| crystal | symmetry | system | theory | remark | E_f [eV/atom] | measured |
|---|---|---|---|---|---|---|
| Al2InN6Sc3 | #8 | - | r2SCAN | - | -1.5 | - |
| S4SnTi | #74 | - | rSCAN | doubtful: it includes the strain energy of another functional's geometry | -0.9 | - |
| Ni3Pd5Ag2Cu2In4 | Cm | - | SevenNet-0 (machine-learned potential) | - | -0.2 | - |
| Ba2BiPbO6 | C2/m | - | PBE | - | -1.8 | - |
| CsCl-type CuY | - | - | PBE | - | -0.2 | formation enthalpy -39 kJ/mol, or -0.2 eV/atom |
| Li2ZnGe | F-43m | - | LDA | doubtful: it includes the strain energy of another functional's geometry | -0.4 | - |
| HfO2 | #137 | - | PBE | - | -3.4 | HfO2 (phase not stated): formation enthalpy -271.1 kcal/mol (298 K) |
| GaIn3Se4 | #6 | - | r²SCAN+D4 | doubtful: it includes the strain energy of another functional's geometry | -0.6 | - |
| AlO6ScY2 | #146 | - | PBEsol | - | -3.4 | - |
| scheelite-type MoO4Pb | - | - | PBE | - | -1.8 | formation enthalpy -1051.9 kJ/mol (wulfenite, 298.15 K) |
| Na4SeSO8 | F222 | - | r2SCAN | - | -1.7 | - |
| Al5Au4Ga3 | #215 | - | PBEsol | - | -0.4 | - |
| O4TaTi | #65 | - | SevenNet-l3i5 (machine-learned potential) | - | -2.8 | - |
| MgCdZn2O4 | Amm2 | - | vdW-DF-cx | doubtful: it includes the strain energy of another functional's geometry | -1.7 | - |
| Zr2TiMoSi8 | P2 | - | SevenNet-0 (machine-learned potential) | - | -0.6 | - |
| AlGaIn2O6 | #8 | - | SevenNet-0 (machine-learned potential) | - | -1.9 | - |
| Al6Ni | #166 | - | PET-OMat-S (machine-learned potential) | - | -0.1 | - |
| BrCl2Li3 | #156 | - | PBE | - | -1.8 | - |
| MgS2Se2Zn3 | #42 | - | PET-OMat-S+D3(BJ) (machine-learned potential) | - | -0.9 | - |
| rhombohedral CsGeCl3 | R3m | - | LDA | doubtful | -1.7 | - |
| Hf2Sn2S3Se5 | Cm | sheet, 1 layer | r²SCAN+D3(BJ) | - | -1.0 | - |
| In2Na10SSe7 | #6 | - | vdW-DF-cx | - | -1.1 | - |
| C4SiSn3 | #215 | - | PBE | - | 0.6 | - |
| Ni2Pt | #71 | - | r2SCAN | doubtful: it includes the strain energy of another functional's geometry | -0.1 | - |
| MgO4Zn3 | #8 | - | SevenNet-l3i5 (machine-learned potential) | - | -1.7 | - |
| ZrSeTe | P3m1 | sheet, 1 layer | PET-MAD-S 1.6 (machine-learned potential) | doubtful: it includes the strain energy of another functional's geometry | -1.3 | - |
| tetragonal LaO4V | - | - | PBEsol | - | -3.1 | - |
| Cd3Te5Zn2 | #44 | - | PBEsol | doubtful: it includes the strain energy of another functional's geometry | -0.4 | - |
| ReS4W | #8 | nanosheet, 1 layer | MACE-MPA-0 (machine-learned potential) | doubtful: it includes the strain energy of another functional's geometry | -0.6 | - |
| ZnHg2S2Se | P3m1 | - | PBE | - | -0.4 | - |
| Ni3Sb2Sn2 | #12 | - | PW91 | - | -0.1 | - |
| AgCu3Hf2Sc2 | #107 | - | PET-OMat-S (machine-learned potential) | - | -0.1 | - |